[r²SCAN] Ti₃Fe₂Zn (P4/mmm, No. 123), external pressure of 5 GPa: min. optical phonon freq. at Γ (imag. as negative) = 107.9 cm-1
[r²SCAN] ordered Mg₀.₈Zn₀.₂O (I4/mmm, No. 139), external pressure of 6 GPa: calculated direct gap E_g,dir = 4.784 eV
[PET-OMat-S (machine-learned potential)] TaCu₂ (I4/mmm, No. 139) (remark: without LO-TO splitting): highest-frequency Γ mode without LO–TO splitting = 209 cm-1
[MACE-MPA-0 (machine-learned potential)] SiO₂ (Cc, No. 9): volume per atom = 15.8 Å^3/atom [measured: volume 14.74 Å³/atom (diffraction)]
[PBEsol] Nb₂MoO₈ (P1, No. 1), (001) biaxial strain, ε_∥ = +2.4%, ε_⊥ = 0: static dielectric constant κ = 23.5
[mBJ] CdZn₃Se₃Te (P3m1, No. 156): hole effective mass (harmonic mean over directions) = 0.413 m0
[PBEsol] KRbGeAs2 (Ima2): volume per atom = 31.6 Å^3/atom
[HSE06] Ag2GaBO4 (I-4): calculated band gap = 2.07 eV
[r²SCAN] orthorhombic LaYO₃, (001) biaxial strain, ε = -1.2%: cell parameter a = 6.016 angstrom, b-axis lattice constant = 8.424 angstrom, lattice constant c = 5.945 angstrom, theoretical density = 6.080 g/cc, average nearest-neighbour interatomic distance = 2.269 angstrom, shortest Y–X distance (X in the first shell) = 2.238 angstrom [measured: LaYO3 (orthorhombic perovskite, Pnma): a = 5.89, b = 6.086, c = 8.511 Å (Pbnm setting, on the paper's own axes)]
[r²SCAN] ZrNbO₄F (P222₁, No. 17): hole effective mass (harmonic mean over directions) = 1.889 m0
[r²SCAN] ordered Ta₀.₅Nb₀.₅Au (P4/mmm, No. 123), at the lattice parameters of TaNbPd₂: bulk resistivity at room temperature = 12.0 uOhm cm
[PBEsol] Ta₂NbB₄ (Immm, No. 71), at the lattice parameters of Ta₂VB₄: bulk resistivity at room temperature = 7.0 uOhm cm